{"formula": "trigonal ordered Hf0.5Zr0.5S1.5Se0.5", "sg": "P3m1, trigonal", "case": "+2% [0001] uniaxial strain, lateral dimensions fixed", "xc": "HSE06@PBE", "calculated smallest direct gap [eV]": 2.283}
{"formula": "cubic PbCsF3", "sg": "Pm-3m, cubic", "case": "+0.75% (001) biaxial strain", "xc": "rSCAN", "calculated smallest direct gap [eV]": 3.379}
{"formula": "M-YTaO4", "sg": "C2/c", "xc": "r²SCAN", "calculated smallest direct gap [eV]": 4.741, "experimental value": "optical gap 5.0 eV (single crystal, absorption edge from Tauc plots of polarized transmittance)"}
{"formula": "SnGeSi4N8", "sg": "Pm", "case": "-3% biaxial strain in the (001) plane", "xc": "GGA-PBEsol", "calculated smallest direct gap [eV]": 2.842}